{"formula": "In2Al3As5", "sg": "R3m, No. 160", "case": "(0001) plane strained biaxially by +3%", "xc": "DFT-PBE", "electron effective mass m* [m_0]": 0.05}
{"formula": "β-Ge3N4", "xc": "DFT-PBE", "electron effective mass m* [m_0]": 0.25}
{"formula": "MgI2", "sg": "P42/nmc, No. 137", "xc": "r2SCAN+D3(BJ)", "electron effective mass m* [m_0]": 0.30}
{"formula": "GeSi4C5", "sg": "P3m1, No. 156", "case": "(0001) plane strained biaxially by -0.5%", "xc": "DFT-PBEsol", "electron effective mass m* [m_0]": 0.34}
{"formula": "ZrSiC2", "sg": "P63mc, No. 186", "case": "[0001] axis strained uniaxially by -2.25%", "xc": "DFT (r2SCAN)", "electron effective mass m* [m_0]": 0.52}
{"formula": "InGa3P4", "sg": "R3m", "case": "+2.4% biaxial strain in the (11-20) plane, other dimensions held", "xc": "r2SCAN+rVV10", "electron effective mass m* [m_0]": 0.10}
{"formula": "Sc2SeTe2", "case": "sheet, +2% uniaxial strain in its plane, at right angles to a shortest lattice vector", "xc": "DFT-PBE", "remark": "doubtful", "electron effective mass m* [m_0]": 0.56}
{"formula": "wurtzite ZnS", "sg": "P63mc, No. 186", "xc": "SCAN", "electron effective mass m* [m_0]": 0.20, "experiment": "electron mass 0.28 m_e (experimental value quoted from Madelung's 1992 compilation)"}
{"formula": "PbSeO3", "sg": "P21/m, No. 11", "case": "[100] axis strained uniaxially by -0.5%", "xc": "rev-vdW-DF2", "electron effective mass m* [m_0]": 0.50}
{"formula": "HfTi2SiO8", "sg": "Pm", "case": "+3% uniaxial strain along [010]", "xc": "DFT-PBEsol", "electron effective mass m* [m_0]": 1.20}
{"formula": "rutile SnO2", "sg": "P42/mnm, No. 136", "xc": "DFT-PBE", "electron effective mass m* [m_0]": 0.17, "experiment": "electron mass 0.3 m_e (density-of-states)"}
{"formula": "Cd5S4Se", "sg": "R3m", "xc": "DFT-PBEsol", "electron effective mass m* [m_0]": 0.10}
{"formula": "GeSi2N4", "sg": "Pm, No. 6", "case": "+3% equibiaxial strain in (001), other strain components zero", "xc": "DFT-PBEsol", "electron effective mass m* [m_0]": 0.37}
{"formula": "YScGaN3", "sg": "Imm2", "case": "-3% biaxial strain in the (001) plane", "xc": "DFT-PBEsol", "electron effective mass m* [m_0]": 0.34}
{"formula": "CsCu3S2", "sg": "P-3m1, No. 164", "case": "[1-100] axis strained uniaxially by -3%", "xc": "PBE+D3+SOC", "electron effective mass m* [m_0]": 0.48}
{"formula": "K4ZnP2", "sg": "C2221, No. 20", "xc": "DFT-PBEsol", "electron effective mass m* [m_0]": 0.25}